First-principles data

YScCu2 [Fm-3m]
functional: r2SCAN
remark: without LO-TO splitting
ω_max(Γ): 203 1/cm

K4Na2AsP [P-6m2]
functional: SevenNet-l3i5 (machine-learned potential)
lowest Γ-point phonon frequency excluding acoustic modes (imaginary reported as negative): 57.92 1/cm

TiAg5 [P4/mmm]
functional: HSE06
remark: doubtful: a missing or small moment may come from starting with too little spin, or none
formation enthalpy: 0.08 eV atom⁻¹

In4RhCu [I422]
functional: PBEsol
formation enthalpy: -0.21 eV atom⁻¹

Pt2AuMg3 [P4/mmm], P = 3 GPa
functional: CHGNet 0.3.0 (machine-learned potential)
remark: doubtful: it relaxed to a cell whose proportions differ from the given one's by over 8%; without LO-TO splitting
ω_max(Γ): 218 1/cm

Y2ScInN4 [I4/mmm], P = 3 GPa
functional: HSE06
calculated direct gap E_g,dir: 1.698 eV

NaK3S2 [P-4m2]
functional: HSE06
calculated direct gap E_g,dir: 3.328 eV

B19 VPt [Pmma], +1.6% uniaxial strain along [010]
functional: MACE-MPA-0 (machine-learned potential)
lowest Γ-point phonon frequency excluding acoustic modes (imaginary reported as negative): 75.39 1/cm

HfRh2Zn [Fm-3m]
functional: LDA
remark: doubtful: it includes the strain energy of another functional's geometry
formation enthalpy: -0.84 eV atom⁻¹

M'-yttrium tantalate [P2/c]
functional: PBEsol
atomic volume: 12.1 Å³/atom
measured: volume = 12.25 Å³/atom (diffraction)

barium oxide [F-43m]
functional: r2SCAN
static dielectric constant κ: 9.2
measured: BaO (Fm-3m): static permittivity = 34 (dielectric measurement up to radio frequencies)

TaTiW4Mo2 [P-4m2]
functional: r2SCAN
intrinsic resistivity at 300 K: 5.2 μΩ-cm

Zr2N2Te [P6_3/mmc]
functional: PET-MAD-S 1.6 (machine-learned potential)
atomic volume: 16.7 Å³/atom

indium [R-3m]
functional: PBEsol
density: 7.446 g/cc
average nearest-neighbor distance: 3.301 Å
lattice constant a: 3.311 Å
c-axis length: 24.27 Å
shortest In nearest-neighbor distance: 3.297 Å
measured: In (face-centred tetragonal, I4/mmm): density = 7.3 g/cm³ (293 K)

Ba2SrCa [Cmm2]
functional: HSE06
calculated E_gap: 0.00 eV

half-Heusler TiIrSb
functional: AM05
hole eff. mass (directional harmonic avg.): 0.567 m_e

AlScN2 [C2/m]
functional: BEEF-vdW
calculated E_gap: 0.89 eV

Sc2MnIr2Sn [P-3m1]
functional: HSE06
lowest Γ-point phonon frequency excluding acoustic modes (imaginary reported as negative): 75.28 1/cm

AgInCl4 [I-4], at 1.5 GPa
functional: HSE06
lowest Γ-point phonon frequency excluding acoustic modes (imaginary reported as negative): 32.95 1/cm

NaPt2Te3 [R-3m]
functional: evGW0@r2SCAN
calculated E_gap: 0.95 eV

Os4Al3Si [P4/mmm]
functional: r2SCAN
B_0: 269 GPa

FrGe2F5 [I4/mmm]
functional: HSE06
formation enthalpy: -2.11 eV atom⁻¹

KSnGaF6 [P312]
functional: optB88-vdW
remark: doubtful: it includes the strain energy of another functional's geometry
formation enthalpy: -2.69 eV atom⁻¹

CsPbO6I [P312]
functional: CHGNet 0.3.0 (machine-learned potential)
atomic volume: 20.0 Å³/atom